GaTeSiAs, two-dimensional structure, two layers, turned 180°, Te over Si; HSE06+D3; calculated E$_{g}$^dir 1.502 eV; bilayer binding energy 0.202 J/m²
Y$_{10}$BC (space group P2/m), 1 + 1 superlattice; MACE-MPA-0 (machine-learned potential); VRH shear modulus G 22.84 GPa; Hill Young's modulus E$_{H}$ 58.58 GPa; VRH Poisson's ratio 0.282; isotropic aggregate V$_{P}$ 4.111 km/s; transverse acoustic velocity v$_{T}$ in polycrystalline form 2.263 km/s; Debye temperature from elastic constants 246.4 K
MnPd$_{4}$Cu$_{3}$ (space group P4/mmm); PBEsol+DMFT; highest long-lived on-site d-electron moment in the paramagnetic (PM) phase 4.103 μB; max. instantaneous d moment 4.181 μB
PTeS2 (space group P1); PET-OMat-S (machine-learned potential); highest Γ-point phonon frequency of the simulation cell 467.2 cm⁻¹
ZnIn$_{2}$GeP$_{4}$ (space group I-42m); PET-MAD-S 1.6 (machine-learned potential); volume per atom 22.8 Å³/atom
MgSnPAs (space group Cc); MS-B86bl; calculated electronic band gap 1.28 eV
Fe$_{2}$MnPt (space group P-6m2); PET-OMat-S (machine-learned potential); VRH shear modulus G 84.90 GPa; Hill Young's modulus E$_{H}$ 234.6 GPa; elastic stiffness constant C$_{11}$ 466.0 GPa; elastic stiffness constant C$_{12}$ 298.3 GPa; elastic stiffness constant C$_{13}$ 240.8 GPa; elastic stiffness constant C$_{33}$ 483.0 GPa
TbYCuInC (space group Pmmm), 3 + 3 superlattice; GGA-PBEsol; volume per atom 19.0 Å³/atom
ZrGeO4 (space group I41/a); GGA-PBEsol; strong-absorption onset (α = 10 μm⁻¹) 4.336 eV; R(589 nm) 15.63 %; refractive index at 589 nm 2.307; absorption index k at 589 nm 0.000; refractive index at 193 nm 2.726; absorption index k at 193 nm 1.143
VSeS (space group P-3m1), 4 + 4 superlattice; rev-vdW-DF2; density ρ 4.902 g cm⁻³; avg. NN distance r$_{NN}$ 2.403 Å; length of lattice vector a 3.254 Å; lattice constant c 23.93 Å; average distance between Se and its 3 nearest neighbours 2.481 Å; average distance between S and its 3 nearest neighbours 2.351 Å
HfFeIr$_{2}$Co$_{2}$AlGa (space group P-4m2), 1 + 1 superlattice; r²SCAN; calculated electronic band gap 0.00 eV
Ti$_{2}$Al$_{3}$Pt$_{3}$ (space group R-3m), 1 + 1 superlattice; GGA-PBEsol; bulk modulus B 183 GPa
FeIr2Co (space group P4/mmm); r2SCAN+rVV10 (remark: doubtful); Debye temperature from elastic constants 351.5 K
ordered Hf$_{0.5}$Ti$_{0.5}$Cr$_{2}$ (space group Pmma), 2 + 2 superlattice; PET-OMat-S (machine-learned potential); volume per atom 14.1 Å³/atom
YSeF (space group C2/m); r²SCAN; volume per atom 21.3 Å³/atom; vs observed: YSeF (Pnma): volume = 21.28 Å³/atom (diffraction)
VMoWSi$_{3}$C$_{6}$ (space group P3m1), 1 + 1 superlattice; HSE; density of states within about 0.4 eV of the Fermi energy 0.281 states/eV per atom